Computed values

tetragonal Mn6SiGeC2 (No. 121), (001) in-plane biaxial strain of +2%
functional: r2SCAN+rVV10
total magnetic moment per atom: 1.5 μB per atom

tetragonal EuSrTi2O6 (No. 121), external pressure of 4 GPa
functional: DFT-HSE06
total magnetic moment per atom: 0.7 μB per atom

monoclinic C8H20AsLiO4 (No. 15), external pressure of 3 GPa
functional: HSE06+D3(BJ)
total magnetic moment per atom: 0.1 μB per atom

Cr2TaNbC4 (P2/m)
functional: DFT (LDA)
total magnetic moment per atom: 0.4 μB per atom

tetragonal FeSnAl (No. 107), constrained to the FeGaAl lattice
functional: HSE03
total magnetic moment per atom: 0.3 μB per atom

YFeTl5 (I4/mmm)
functional: DFT-r2SCAN
total magnetic moment per atom: 0.0 μB per atom

rhombohedral Co2AgCu (No. 166), uudd state
functional: WC
total magnetic moment per atom: 0.0 μB per atom

triclinic CrPt4 (No. 2)
functional: DFT-r2SCAN
total magnetic moment per atom: 0.0 μB per atom

rhombohedral CrBiTe2 (No. 166), external pressure of 4.5 GPa
functional: optPBE-vdW
total magnetic moment per atom: 0.0 μB per atom

orthorhombic Co2PtSiGe (No. 38), external pressure of 6 GPa
functional: DFT-PBEsol
total magnetic moment per atom: 0.0 μB per atom

triclinic CoGe2F6 (No. 2)
functional: rev-vdW-DF2
total magnetic moment per atom: 0.3 μB per atom

hexagonal Fe3PbTe2 (No. 194), constrained to the Fe3GeTe2 lattice
functional: r2SCAN+rVV10
total magnetic moment per atom: 1.2 μB per atom

cubic perovskite TlNiF3, (110) in-plane biaxial strain of +1%
functional: Hartree-Fock
total magnetic moment per atom: 0.0 μB per atom
measured: unstrained TlNiF3 (6H, P63/mmc): saturation moment per atom 0.084 μB (77 K)

tetragonal MnAl (No. 123), uniaxial strain ∥ [110]: -1.5%
functional: PBEsol+SOC
total magnetic moment per atom: 1.1 μB per atom

monoclinic In2Ga2ZnCuO8 (No. 6), uniaxial strain ∥ [010]: -2%
functional: DFT-PBEsol
total magnetic moment per atom: 0.1 μB per atom

cubic UAuCu4 (No. 216), uniaxial strain ∥ [001]: +1.6%
functional: DFT-HSE06
remark: not the ground state
total magnetic moment per atom: 0.4 μB per atom

monoclinic SrAg2IrF8 (No. 10), constrained to the BaAg2IrF8 lattice
functional: DFT-HSE06
total magnetic moment per atom: 0.1 μB per atom

tetragonal ZrFeNi6 (No. 123)
functional: HISS
total magnetic moment per atom: 0.8 μB per atom

γ′-Ni3Al (Pm-3m)
functional: DFT-HSE06
total magnetic moment per atom: 0.3 μB per atom
measured: saturation moment per atom 0.0575 μB (L12)

tetragonal Mn4Fe2GeSi (No. 115)
functional: PBEsol+SOC
remark: doubtful
total magnetic moment per atom: 0.5 μB per atom

MgMnRu4Ga2 (P4/mmm)
functional: r2SCAN+rVV10
remark: doubtful
total magnetic moment per atom: 0.2 μB per atom

rhombohedral CdCr2VO6 (No. 146)
functional: r2SCAN+rVV10
total magnetic moment per atom: 0.7 μB per atom

tetragonal MnPd2Co (No. 139)
functional: DFT (LDA)
total magnetic moment per atom: 1.5 μB per atom

trigonal Ca2CrI6 (No. 162), external pressure of 1 GPa
functional: PBEsol+SOC
total magnetic moment per atom: 0.4 μB per atom

orthorhombic Hf2TiO5 (No. 36), external pressure of 2 GPa
functional: DFT-PBEsol
remark: doubtful: the cell's symmetry or starting geometry may have kept it from a lower structure
total magnetic moment per atom: 0.2 μB per atom

tetragonal Ni9AuBi2 (No. 123)
functional: DFT-PBEsol
total magnetic moment per atom: 0.1 μB per atom

tetragonal Fe4N3 (No. 139), magnetic ordering: ferromagnetic
functional: DFT-r2SCAN
total magnetic moment per atom: 1.5 μB per atom

tetragonal MnCuCo4Sn2 (No. 123), (001) in-plane biaxial strain of +1.5%
functional: DFT (LDA)
total magnetic moment per atom: 0.6 μB per atom

cubic In2MnZnF6 (No. 225), uniaxial strain ∥ [110]: -1%
functional: DFT-PBEsol
total magnetic moment per atom: 0.5 μB per atom

tetragonal FeCu7 (No. 139)
functional: DFT (LDA)
total magnetic moment per atom: 0.4 μB per atom

tetragonal Fe2CoGe (No. 123)
functional: PBEsol+SOC
total magnetic moment per atom: 1.3 μB per atom
measured: Fe2CoGe (F-43m): saturation moment per atom 1.35 μB (polycrystal, 5 K, SQUID magnetometry at 5 T)

rhombohedral CrGaF6 (No. 148)
functional: mBJ
total magnetic moment per atom: 0.4 μB per atom